First-principles data

Q: What does rev-vdW-DF2 give for SiP2S [Pmmn]?
A: The mass density is 2.36 g/cm^3 and the formation energy with respect to competing phases is 82 meV per atom.

Task: estimate the r²SCAN result for SnTaS3 [Pnma].
Answer: net magnetization 0.00 Bohr magnetons per atom

Q: What does r²SCAN give for Mg2CdAs2(011) [Ibca]?
A: The surface energy is 0.65 J m⁻².

Q: What does Boltzmann equation in the hybrid HSE06 give for Sc2O2S (scandium oxysulfide) [P-3m1] (temperature: 300, grain: 20)?
A: The direction-averaged lattice thermal conductivity κ_lat at 300 K from the HSE06 phonon BTE is 14.29 W/(m K), the lattice thermal conductivity along the least conductive direction at 300 K (BTE, HSE06) is 10.94 W/(m K), the κL anisotropy (max/min) at 300 K from the HSE06 phonon BTE is 1.46, the phonon ⟨Γ/ω⟩ at 300 K (HSE06, BTE) is 1.26 %, the coherence (tunnelling) conductivity normalised to total κL at 300 K (HSE06 + BTE) is 1.48 % and the average lattice thermal conductivity at 300 K for a grain size of 20 nm (HSE06) is 6.7 W/(m K).

Q: What does Boltzmann equation in PET-OMat, on a structure that the potential relaxed and DFT didn't give for EuTa2WS6 [P-6] (temperature: 300)?
A: The relative coherence contribution to the lattice thermal conductivity at 300 K (BTE, machine-learned potential) is 0.52 %, the 4-phonon scattering normalised by total scattering for heat-transporting modes at 300 K (phonon Boltzmann equation, MLFF) is 6.1 %, the mean free path above which phonons carry half of the heat at 300 K (Boltzmann transport, machine-learned potential) is 80.0 nm, the κL along a at 300 K (MLIP, BTE) is 15.47 W/(m K), the κph,b (300 K, MLIP + BTE) is 15.47 W/(m K) and the MLIP-based BTE lattice thermal conductivity along c at 300 K is 4.41 W/(m K).

Q: What does r2SCAN+rVV10 give for Cs2Cu2TiSe4 [P42/mcm]?
A: The bulk modulus B is 35 GPa.

Q: What does Boltzmann equation in PET-MAD, on a structure that the potential relaxed and DFT didn't give for CuAlSi2As4 [I-4] (temperature: 300)?
A: The mean lattice thermal conductivity κL at 300 K (BTE, machine learning potential) is 22.75 W/(m K), the lattice contribution to the thermal conductivity at 300 K, maximum over all directions (Boltzmann transport, machine-learnt potential) is 23.59 W/(m K), the lowest directional lattice thermal conductivity at 300 K from the Boltzmann transport equation with a machine-learning interatomic potential is 21.07 W/(m K), the ratio of κL along the most conductive direction to that along the least conductive at 300 K (Boltzmann transport, ML interatomic potential) is 1.12, the Tr(κL)/3 of the isotope-pure crystal at 300 K from the phonon Boltzmann equation with an ML interatomic potential is 23.02 W/(m K) and the mean relative phonon linewidth at 300 K (BTE, machine-learning potential) is 0.62 %.

Q: What does r2SCAN+rVV10 give for LuTiN2 [P4/nmm]?
A: The bulk modulus B is 223 GPa.

Q: What does phonons alone in PBEsol, at 300 K give for KNaTaWO6 [R3m]?
A: The electron mean free path at 300 K is 15.6 nm.

Q: What does r2SCAN, with independent particles give for BaOs2Si2 [Fddd] (gap: HSE06)?
A: The film thickness required to reach an optical density of 3 at 193 nm is 55 nm, the Re(ñ) of the film at 193 nm is 2.19 and the k (film, λ = 193 nm) is 1.91.

Task: estimate the isotropic Eliashberg theory in PBEsol result for YSc2Se3 [P-3m1].
Answer: isotropic Migdal–Eliashberg critical temperature 6.0 K

Q: What does the study of doping limits (r2SCAN+rVV10, against HSE06's band edges) give for cubic perovskite cesium cadmium bromide?
A: The n-type Fermi-level pinning position below the conduction band edge is -0.96 eV.

Task: estimate the r²SCAN result for Sc6HfTa2C6N3 [C2/m].
Answer: mean atomic volume 11.8 Å3/atom

Task: estimate the r²SCAN result for calcite-type ScBO3 [R-3c].
Answer: proportion of the positive part of the thermal expansion coefficient α at 300 K cancelled by phonons with Grüneisen parameter γ < 0, from the r2SCAN functional 4 % and orientationally averaged coefficient of linear thermal expansion αL at 300 K from fully quasiharmonic r²SCAN calculations 5.1 ppm/°C
Measurements on it find a linear thermal expansion coefficient of 9.72 10⁻⁶/K (calcite type, along c, 298 K).

Task: estimate the Boltzmann equation in r2SCAN+rVV10, with P's mass set to 74.9 result for SrThAsP [R3m] (temperature: 300, grain: 50, mass of: P, mass: 74.9).
Answer: average lattice thermal conductivity at 300 K (BTE, r2SCAN) with the atomic mass of one element changed 8.61 W/(m K), phonon thermal conductivity κph in the highest-κ direction at 300 K, from the Boltzmann equation with r2SCAN and a modified mass for one element 9.91 W/(m K), lattice thermal conductivity along the least conductive direction at 300 K (BTE, r2SCAN, one element's atomic mass modified) 6.00 W/(m K), κ_lat anisotropy ratio (max/min) at 300 K from the r2SCAN phonon BTE with mass substitution on a single element 1.65, isotopically pure average lattice thermal conductivity at 300 K (r2SCAN, BTE, one element's mass changed) 8.66 W/(m K) and mean phonon Γ/ω at 300 K (r2SCAN BTE, atomic mass of one species altered) 0.52 %

Q: What does r²SCAN give for Cu2HgSiSe4 [I-42m]?
A: The calculated energy gap is 0.23 eV.

Task: estimate the HSE result for CuAuSiTe3 [Cc].
Answer: calculated min. direct gap 0.86 eV

Q: What does r²SCAN give for CuVO3 [R-3c]?
A: The maximum magnetic moment on an individual atom is 0.51 Bohr magnetons, the saturation magnetic polarisation Js is 0.00 T and the absolute DOS spin polarization at EF is 100 %.

Q: What does r2SCAN, with independent particles give for CaIr2Si2 [I4/mmm]?
A: The k (film, λ = 365 nm) is 1.76 and the Re(ñ) of the film at 365 nm is 2.68.

Q: What does Boltzmann equation in r2SCAN+rVV10 give for Zn3SiAs2Se2 [P-4m2] (temperature: 300)?
A: The average lattice thermal conductivity at 300 K (r2SCAN+rVV10) is 16.1 W/(m K), the minimum over directions of the lattice thermal conductivity κl at 300 K from r2SCAN Boltzmann transport is 12.45 W/(m K), the ratio of maximum to minimum directional lattice thermal conductivity at 300 K from the Boltzmann transport equation with the r2SCAN functional is 1.44, the mean relative spectral width of the phonon modes at 300 K from Boltzmann transport theory at the r²SCAN level is 0.85 % and the r2SCAN BTE coherent share of κ_lat at 300 K is 0.70 %.

Q: What does r²SCAN give for LiY2MgZrN4 [R3m]?
A: The mass density is 5.28 g/cm^3, the formation energy with respect to competing phases is 59 meV per atom, the cohesive energy is 5.58 eV per atom and the DOS at the Fermi level is 0.12 per eV per atom.

Task: estimate the r²SCAN result for DyHg [Pm-3m].
Answer: mean atomic volume 25.1 Å3/atom
Experimentally, DyHg (Pm-3m) has a volume of 24.84 Å³/atom (diffraction).

Task: estimate the r2SCAN+rVV10 result for PtSn3Se4S4 [P-3m1].
Answer: mean atomic volume 23.6 Å3/atom

Q: What does Boltzmann transport at a constant relaxation time (r2SCAN's bands fitted to HSE06's, with spin-orbit coupling) give for BiGeTe3 [Cmc21] (temperature: 900, bands: hse06, doping: 20)?
A: The Seebeck coefficient at 900 K and an electron concentration of 10²⁰ cm⁻³ in the constant relaxation time approximation is -113 μV/K, the transport effective mass of electrons for n = 10²⁰ cm⁻³ at 900 K is 0.43 mₑ, the complexity factor Nv*K* at an electron doping level of 10²⁰ cm⁻³ and T = 900 K is 0.6, the peak thermoelectric power factor (PF) for electrons at 900 K with a constant relaxation time of 10 fs is 9.0 μW/(cm K²), the doping-optimised n-type power factor along the most favourable axis at 900 K for a 10 fs scattering time is 13.2 μW/(cm K²) and the n-type PF_best/PF_worst at 900 K and the optimal doping for the best axis is 13.3.

Q: What does r2SCAN+rVV10 give for the (20-3) surface of NOF3 [Cc]?
A: The surface energy is 0.13 J m⁻².

Task: estimate the r²SCAN result for Fe3Co2NiSi2 [P-4m2].
Answer: formation energy -0.35 eV per atom

Task: estimate the HSE result for Tl2HgS2 [I4/mmm].
Answer: calculated min. direct gap 0.82 eV

Q: What does derived from first-order quasi-harmonic phonons in HSE06 (with r2SCAN's k-mesh correction) give for SiPN3 [Pna21]?
A: The adiabatic-to-isothermal elastic relaxation strength at 300 K with the HSE06 hybrid functional is 0.16 parts per thousand.

Task: estimate the r2SCAN+U result for Tl2VO4 [P21/m].
Answer: mass density 7.46 g/cm^3 and formation energy with respect to competing phases 9 meV per atom

Task: estimate the r2SCAN+rVV10 result for Cu2CdSiSeS3 [Cm].
Answer: net magnetization 0.00 Bohr magnetons per atom

Q: What does r2SCAN+rVV10 give for ScSbS3 [P21/m]?
A: The formation energy is -1.22 eV per atom.

Q: What does r2SCAN+rVV10 give for NaAlTe2 [I4/mcm]?
A: The mass density is 4.42 g/cm^3, the formation energy with respect to competing phases is -5 meV per atom and the cohesive energy is 3.28 eV per atom.